* Mn5Ni3Al5 (space group R3m): PBE E_f -0.11 eV per atom
* Mo4HgPb (space group C2/m), 6 GPa: vdW-DF-C09 V/N 16.8 Å³/atom
* PdPt3 (space group Pm-3m): PET-OMat-S (machine-learned potential) Voigt–Reuss–Hill shear modulus 41.69 GPa, polycrystalline Young's modulus (Hill) 117.8 GPa, elastic stiffness coefficient c11 251.9 GPa, elastic stiffness coefficient c12 211.1 GPa, elastic stiffness coefficient c44 67.03 GPa, Poisson's ratio νH in the Hill approximation 0.413
* In3Al3PAs5 (space group P3m1): PET-OMat-S+D3(BJ) (machine-learned potential) bulk modulus K 64 GPa
* Ta3NbC4 (space group C2/m), +1% biaxial strain parallel to (001): PBEsol electronic density of states near the Fermi level (within about 0.2 eV) 0.339 states/eV per atom, total energy per atom referenced to zero strain 4.815 meV atom⁻¹, average in-plane stress (tensile positive) 6.974 GPa
* Co2CuAg (space group P3m1): PET-OMat-S (machine-learned potential) E_f 0.22 eV per atom
* MnCoNiAl (space group P4mm), +1.5% shear strain between [110] and [001]: PBE magnetic moment per atom 1.14 μB/atom [experiment: unstrained MnCoNiAl (alloy, Pm-3m): saturation moment per atom 1.175 μB (5 K, magnetisation isotherm to 50 kOe)]
* hexagonal CdTe, initial structure: wurtzite: PBEsol+D3(BJ) bulk modulus K 46 GPa [experiment: CdTe (cubic, F-43m): bulk modulus 42.4 GPa (298 K)]
* Fe5CoNi2B8 (space group Pm), -2% uniaxial strain along [100]: PBEsol V/N 7.6 Å³/atom
* rock salt NaBr (space group Fm-3m), +3% strain applied along the [001] axis: PBEsol+D3(BJ) lowest Γ-point phonon frequency excluding acoustic modes (imaginary reported as negative) 121.2 cm^-1, mean electronic dielectric constant ε∞ 2.982, long-wavelength index of refraction (isotropic average) 1.727, optical birefringence (extraordinary minus ordinary) 0.003 [experiment: unstrained NaBr (Fm-3m): refractive index 1.6412 (at 589.3 nm); unstrained NaBr (NaCl structure, Fm-3m): electronic permittivity 2.62 (square of refractive index)]
* wurtzite InP, -0.8% strain applied along the [1-100] axis: PBE (remark: without LO-TO splitting) ω_max(Γ) 316 cm^-1 [experiment: InP (F-43m): highest zone-centre phonon 304 cm⁻¹ (at room temperature, by Raman scattering, on a single crystal)]
* perovskite MgGeO3 (space group Pnma), +3% uniaxial strain along [001]: PBEsol total energy per atom referenced to zero strain 6.996 meV atom⁻¹, uniaxial tensile stress (negative in compression) 8.298 GPa